Computed values

formula & space group & method & result & experimental value \\
\hline
β′-molybdenum trioxide & - & Boltzmann equation in the hybrid HSE06 & share of the lattice thermal conductivity that is tunnelling between modes at 300 K by the Boltzmann equation in HSE06 21.96 %; ratio of the best direction's lattice thermal conductivity to the worst's at 300 K by the Boltzmann equation in HSE06 2.44; lattice thermal conductivity in its worst direction at 300 K by the Boltzmann equation in HSE06 3.07 W/(m K); mean width of the phonons, as a share of their frequency, at 300 K by the Boltzmann equation in HSE06 3.56 %; mean lattice thermal conductivity in HSE06 at 300 K 4.8 W/(m K) & - \\
BaAl$_2$O(BO$_3$)$_2$ & R32, #155 & r2SCAN0 & calculated least direct gap 7.49 eV; density 3.06 g/cm³; energy above competing phases 17 meV/atom & optical gap 6.19 eV \\
Sc$_5$Ge$_2$Te$_2$ & Cmce, #64 & r2SCAN+rVV10, with independent particles & film's extinction coefficient k at 365 nm 1.82; film's refractive index n at 365 nm 2.52 & - \\
AuTe2I & Pmma & r2SCAN+rVV10 & volume 31 Å³ per atom & volume 30.24 Å³/atom (diffraction) \\
potassium hexafluororuthenate(V) (KRuF$_6$) & R$\bar{3}$m, #166 & HSE06 & highest vibration at Γ, without the longitudinal shift, in HSE06 675 cm⁻¹; scattering efficiency of the strongest Raman line above 50 cm⁻¹ in HSE06 90.7 10⁻⁹ per cm and steradian; scattering efficiency of all the Raman lines above 50 cm⁻¹, longitudinal ones aside, in HSE06 211.5 10⁻⁹ per cm and steradian; share of the strongest Raman line in the spectrum's area, in HSE06 43 % & - \\
Cu2CdGeSe3S & Cm & HSE06 & calculated least direct gap 1.05 eV; calculated band gap with spin-orbit coupling 1.01 eV & - \\
silver aluminum telluride (AgAlTe$_2$) & I$\bar{4}$2d, #122 & B3LYP, of the electrons alone, at long wavelengths & birefringence 0.024; refractive index 2.648 & - \\
In$_2$SnTe & I$\bar{4}$2d, #122 & HSEsol & calculated least direct gap 0.36 eV; density 5.62 g/cm³; energy above competing phases 22 meV/atom & - \\